First-principles data

compound & symmetry & system & theory & remark & result & experimental value \\
\hline
Ta$_3$N$_5$ & Cmcm, No. 63 & biaxial ε$_∥$ = +1%, (100) plane & CHGNet 0.3.0 (machine-learned potential) & - & mean atomic volume 13.2 Å³/atom & unstrained Ta3N5 (Cmcm): volume 12.82 Å³/atom (diffraction) \\
Ba$_2$IrO$_6$ & Fm-3m, No. 225 & biaxial ε$_∥$ = +3%, (110) plane & DFT-r2SCAN & doubtful & shortest O–neighbor distance in the first coordination shell 1.862 angstrom; distance from O to its farthest first-shell neighbor 1.876 angstrom & - \\
CO2 & Pbcn & - & HSE06+D3 & - & frequency of the lowest Γ-point optical mode (negative values denote imaginary frequencies) 19.49 cm-1 & - \\
GaLuO$_3$ & R3m, No. 160 & - & rev-vdW-DF2 & - & electron effective mass 0.24 m_0 & - \\
LaVGeN & P4/nmm & - & vdW-DF3-opt2 & - & mean atomic volume 16.7 Å³/atom & - \\
Au$_3$AlSbP & P2$_1$/m, No. 11 & - & DFT-HSE06 & doubtful: it includes the strain energy of another functional's geometry & formation energy from the elements 0.00 eV/atom & - \\
LiNbO3-type ZnSnO$_3$ & - & - & GLLB-SC & - & electron effective mass 0.24 m_0 & - \\
B5PAs3Sb & R3m & +1% biaxial strain in the (10-10) plane & DFT-HSE06 & - & out-of-plane strain ε$_⊥$ for the (10-10) orientation -0.294 % & - \\
KLaTi2O6 & Amm2 & - & DFT-PBEsol & - & calculated minimum direct band gap 2.023 eV & - \\
AgCu$_2$GaTe$_4$ & I-42m, No. 121 & biaxial ε$_∥$ = +1%, (001) plane & DFT-r2SCAN & - & mean atomic volume 27.7 Å³/atom & - \\
TlFeSe$_2$ & C2/m, No. 12 & [010] axis strained by -3%, remaining dimensions unchanged & optB86b-vdW & not the ground state; doubtful & electronic DOS in a window of about ±0.2 eV centered on the Fermi energy 0.681 states/eV per atom & - \\
L21 FeCo$_2$Ga & - & - & DFT-r2SCAN & - & electronic DOS in a window of about ±0.2 eV centered on the Fermi energy 0.385 states/eV per atom; mean Fermi velocity ⟨v$_F$⟩ 5.008 10⁵ m/s; DOS spin polarization near E$_F$ -4.59 %; highest spin moment of any atom 2.914 Bohr magnetons & - \\
Li$_3$VTe$_4$ & P-43m, No. 215 & - & DFT-r2SCAN & - & electron effective mass 1.92 m_0 & - \\
Co2Ru4Ni6Cu3 & C2/m & -0.75% uniaxial strain along [010] & PET-OMat-S (machine-learned potential) & - & mean atomic volume 11.8 Å³/atom & - \\
CrSeBr & C2/m, No. 12 & in the CrTeBr lattice & DFT-HSE06 & - & magnetic moment 1.00 μB/atom & - \\
FePd$_6$Ni$_2$ & Fmmm, No. 69 & biaxial ε$_∥$ = +2.4%, (001) plane & DFT-PBEsol & - & distance from Pd to its farthest first-shell neighbor 2.858 angstrom; out-of-plane strain ε$_⊥$ for the (001) orientation -2.929 % & - \\